formula & space group & case & method & V/N [Å³/atom] & experiment \\
\hline
NbS2 & Pa-3 & - & GFN1-xTB (tight binding) & 17.1 & - \\
ScRuZn$_5$ & No. 123 & - & DFT-PBEsol & 16.3 & - \\
C$_3$H$_6$O & No. 14 & under an applied pressure of 6 GPa & r2SCAN+D3(BJ) & 6.3 & C3H6O (P21/c) at ambient pressure: volume = 8.91 Å³/atom (100 K, diffraction) \\
LaNi7O12 & Im-3 & at 3 GPa & DFT (r2SCAN) & 9.2 & - \\